First-principles data

With DFT (PBEsol), we obtain for B1 silver bromide (pressurized to 2 GPa) a volume per atom of 22 Å³ per atom. When AgBr (Fm-3m) at ambient pressure is measured, the volume is 24.04 Å³/atom (diffraction).
With PBEsol+D3, we obtain for Na3As-type lithium phosphide a volume per atom of 14 Å³ per atom. Experiment gives it a volume of 14.63 Å³/atom (167 K, diffraction).
Calculations on antifluorite potassium oxide [Fm-3m] with PET-MAD-S 1.6+D3(BJ) (machine-learned potential) yield a volume per atom of 21 Å³ per atom. As measured, it has a volume of 22.22 Å³/atom (diffraction).
With DFT (PBEsol), we obtain for MoGeSi [Fdd2] a volume per atom of 14 Å³ per atom.